Simulation summary

formula, symmetry, case, method, remark, result, expt.
orthorhombic IrPtSi2(010) slab, "Pmc2_1, #26", 18.1 Å slab, GGA-PBEsol, -, surface energy 2.41 J/m², -
NiCu5, C2/m, -, MACE-MPA-0 (machine-learned potential), -, volume 11.8 Å³ per atom, -
monoclinic C3Hf2N3Ti4, "Cm, #8", "Fe_{Ti} (site 1 of 4), Fe doping level: 25%", r²SCAN, -, density of states within about 0.4 eV of the Fermi level 0.290 states/eV per atom, -
monoclinic BTO (BaTiO3), "Pm, #6", "O_{i}^0, 30-atom supercell at -1% equibiaxial strain parallel to (001), pure elements as reservoirs", MS2, doubtful: it includes the strain energy of another functional's geometry, formation energy 1.77 eV, -
trigonal AlCuTi(11-20) slab, "P3m1, #156", 6.9 Å slab, PET-OMat-S (machine-learned potential), -, surface energy 1.45 J/m², -
Mg5S4Te, R-3m, "neutral Mg vacancy (site 2 of 3), 30-atom cell, from the pure elements", PET-MAD-S 1.6 (machine-learned potential), -, formation energy 3.22 eV, -
rhombohedral GaInSeTe, "R3m, #160", "I_{Te}, ε_biaxial = -1.5%, strain plane (0001) in the ordered-cell basis, I doping level 25%", PBE+D3(BJ), -, lattice constant a 3.999 Å; lattice constant c 25.09 Å; mean distance from the doped site to its 3 nearest neighbours 2.848 Å; change in volume per atom 0.207 %, -
wurtzite aluminum arsenide, -, "O_{i}^0, 36 atoms per supercell", GGA-PBEsol, -, largest shift of a host atom 0.727 Å, -
rhombohedral BiMnSbTe4, "R3m, #160", "two-dimensional crystal, 1 layer thick", DFT-LDA, -, magnetic moment 0.71 μB per atom, -
trigonal GeSi6Sn5, "P31m, #157", -, r²SCAN, -, formation energy 0.12 eV per atom, -
hexagonal LiO, P63/mmc, -, r2SCANh, -, calculated widest gap near the Fermi level 3.745 eV; calculated gap between filled and empty levels 3.745 eV, "optical gap 3.0 eV (powder, 295 K, UV/Vis diffuse reflectance)"
monoclinic IrSi2Ti(001) slab, "P2_1/m, #11", 18.1 Å slab, r²SCAN, -, work function 4.99 eV, -
rhombohedral GaLu3O6, "R-3, #148", -, GGA-PBEsol, -, electron effective mass 0.39 electron masses, -
triclinic Al4MnTe8Zn, "P1, #1", -, GGA-PBEsol, -, lattice constant a 5.890 Å; lattice constant b 7.348 Å; lattice constant c 11.11 Å, -
cubic BaO6SrTiZr, "F-43m, #216", -, DFT-LDA, doubtful, hole mass (harmonic mean over directions) 1.135 m_e, -
L12 FePd3(111) slab, "Pm-3m, #221", 6.6 Å slab, LDA (VWN), -, density of states within about 0.2 eV of the Fermi level 0.972 states/eV per atom; spin polarisation near the Fermi level -48.12 %; largest spin moment on one atom 3.250 μB, -
trigonal AlAsGaSb, "P3m1, #156", -, DFT-LDA, -, hole mass (harmonic mean over directions) 0.139 m_e; shear modulus (Hill average) 35.91 GPa; Young's modulus (Hill average) 91.06 GPa; elastic constant C11 119.9 GPa; elastic constant C12 44.24 GPa, -
monoclinic GeO8Si2Sn, "Pm, #6", "In_{Sn}, substitution level 1/4", GGA-PBEsol, -, lattice constant a 4.372 Å; lattice constant b 2.868 Å; lattice constant c 8.941 Å; mean distance from the doped site to its 6 nearest neighbours 2.088 Å; change in volume per atom 0.674 %, -
SnSi2, P3m1, "Co substituting for Si (site 6 of 8), 1 in 32", GGA-PBEsol, doubtful, substitution energy 0.94 eV, -
trigonal GeSi3Sn2, "P3m1, #156", "Ge_{Si}^0 (next to 3 Si and 1 Sn), 24 atoms per supercell", r²SCAN, doubtful, density of states within about 0.4 eV of the Fermi level 0.197 states/eV per atom, -
magnesium telluride (MgTe), -, "(10-10)-cut slab, ~12 Å thick", LAK, -, electron affinity 2.96 eV, -
tetragonal O2Sm2Te(101) slab, "I4/mmm, #139", 3.8 Å slab, r²SCAN, -, electron affinity 3.60 eV, -
tetragonal GeSi2Sn, "P-4m2, #115", "Va_{Sn}^0, 32-atom host supercell, chemical potentials taken from the elemental phases", MACE-MPA-0 (machine-learned potential), -, formation energy 2.04 eV, -
rhombohedral scandium aluminate (ScAlO3), "R3m, #160", "(11-20) slab, 9.6 Å slab", GGA-PBEsol, -, ionization energy 6.29 eV, -
antifluorite lithium telluride(111) slab, -, 14.9 Å slab, GGA-PBEsol, -, mean distance to the nearest neighbour 2.761 Å; distance between the film's outermost nuclei 12.59 Å; shortest distance between two atoms 2.714 Å, -
monoclinic Al4Ti(100) slab, "C2/m, #12", 3.6 Å slab, GGA-PBE, -, work function 4.42 eV, -
orthorhombic IrMoO5, "Amm2, #38", "Va_{O}^0 (next to 1 Ir and 1 Mo), +1.2% biaxial epitaxial strain on (001) (ordered-phase indexing), 28-atom simulation cell, elemental phases as reference", LAK, doubtful: it includes the strain energy of another functional's geometry, formation energy 3.13 eV, -
monoclinic NbO8Sc2Ta, "P2, #3", "Cd_{Sc} (site 1 of 2), substitution level 1/4", SevenNet-0+D3(BJ) (machine-learned potential), -, substitution energy 7.81 eV, -
orthorhombic Cd8S7Se, "Cmmm, #65", -, GGA-PBEsol, -, lattice constant a 7.692 Å; lattice constant b 21.74 Å; lattice constant c 3.843 Å, -
TaS2, R-3m, "sheet, 5 layers", rSCAN, -, work function 5.24 eV, TaS2 (P63/mmc): work function 5.6 eV
beta-Sn3N4, P63/m, "(0001) surface, 8.6 Å film", GGA-PBEsol, -, surface energy 1.72 J/m², -
hexagonal tantalum nitride (TaN), "P6_3/mmc, #194", "S_{N}, S doping level: 25%", rev-vdW-DF2, -, density of states within about 0.4 eV of the Fermi level 0.333 states/eV per atom, -